Computed values

Co4Rh (I4/m, no. 87), at 16 gigapascals / vdW-DF2 / mean atomic volume: 11.6 Å³/atom
O6RuSrTe (P-31m, no. 162) / N12 / mean atomic volume: 14.3 Å³/atom
Au5Zn4Ge (P4/mmm), at 4 GPa / HISS / mean atomic volume: 15.7 Å³/atom
Al3As5BGa (R3m, no. 160), ordering with R3m symmetry, 21% of pairs unlike / HSE06 / mean atomic volume: 21.0 Å³/atom
ordered Hg0.25Zn0.75S0.25Te0.75 (R3m, no. 160), (0001)-plane biaxial strain: +0.75% / PBEsol / mean atomic volume: 27.5 Å³/atom
SrBi4O6Br2 (I4/mmm) / r²SCAN+D3(BJ) / mean atomic volume: 19.0 Å³/atom
Cu2LiSbSe4 (I-42m, no. 121) / r2SCAN / mean atomic volume: 23.5 Å³/atom
ordered Zr0.75Ti0.25S0.5Se1.5 (C2/m, no. 12) / rev-vdW-DF2 / mean atomic volume: 23.7 Å³/atom
AsBa2GaPd6 (R-3m, no. 166), uniaxially strained by -1% along [0001] / r2SCAN / mean atomic volume: 21.8 Å³/atom
AlAuLa (C2/m, no. 12) / MACE-MPA-0 (machine-learned potential) / mean atomic volume: 25.2 Å³/atom
Si2Te5 (C2/m, no. 12) / PET-MAD-S 1.6 (machine-learned potential) / mean atomic volume: 32.3 Å³/atom
Bi2SbSe4 (Imma, no. 74) / GFN1-xTB (tight binding) (remark: doubtful: it relaxed to a cell whose proportions differ from the given one's by over 8%) / mean atomic volume: 26.0 Å³/atom
GaNiPdTi (F-43m, no. 216) / r2SCAN / mean atomic volume: 13.8 Å³/atom
Co2Cu3Hf3 (P-62m, no. 189) / MS-B86bl / mean atomic volume: 15.1 Å³/atom
CoCuInSb (P2/m, no. 10) / PBEsol / mean atomic volume: 17.2 Å³/atom
α-N (Pa-3, no. 205), at 0.5 gigapascals / HSE06+D3 (remark: doubtful: the pseudopotential, basis or grid may have caused an error) / mean atomic volume: 19.6 Å³/atom
ordered Cd0.2Hg0.8Te (I-4, no. 82) / r2SCAN / mean atomic volume: 35.5 Å³/atom
Mn5Ni (Amm2, no. 38), uniaxially strained by +1% along [010] / SevenNet-0 (machine-learned potential) / mean atomic volume: 11.0 Å³/atom
Ca2CrP3 (P-1, no. 2) / HSE06 / mean atomic volume: 20.3 Å³/atom
ordered RuMoSi1.5Ge0.5 (P4mm, no. 99) / LDA / mean atomic volume: 13.1 Å³/atom
ordered MgS0.25Se0.5Te0.25 (C2, no. 5) / r2SCAN / mean atomic volume: 26.9 Å³/atom
BaLuAgS3 (Cmcm), -0.5% biaxial strain in the (001) plane / r2SCAN / mean atomic volume: 23.6 Å³/atom
CdSiP2 (I-42d), -1.6% uniaxial strain along [110] / PBEsol / mean atomic volume: 20.8 Å³/atom
Al4Co5Ge (P4/mmm, no. 123) / LDA (remark: doubtful) / mean atomic volume: 11.0 Å³/atom
AsCu3Se4 (P-43m, no. 215) / LDA / mean atomic volume: 20.4 Å³/atom
Au3CuNi2Sn6 (P-31c, no. 163) / PBEsol / mean atomic volume: 19.5 Å³/atom
Ru4SbTi3 (R-3m, no. 166) / r2SCAN / mean atomic volume: 14.9 Å³/atom
Au2Sb3 (P6_3/mmc, no. 194) / r2SCAN / mean atomic volume: 25.2 Å³/atom
BPd2 (P6_3/mmc, no. 194) / PBEsol / mean atomic volume: 12.1 Å³/atom; vs experiment: BPd2 (Pnnm): volume 12.47 Å³/atom (diffraction)
Cd2Pb3Se2Te3 (Immm, no. 71) / PBEsol / mean atomic volume: 29.0 Å³/atom
ordered Cs0.5Rb0.5NaSe0.5S0.5 (C2, no. 5) / PBEsol (remark: doubtful: it relaxed to a cell whose proportions differ from the given one's by over 8%) / mean atomic volume: 30.0 Å³/atom
Pd2Sc3Sn4 (P-6, no. 174) / PET-OMAD-S (machine-learned potential) / mean atomic volume: 20.6 Å³/atom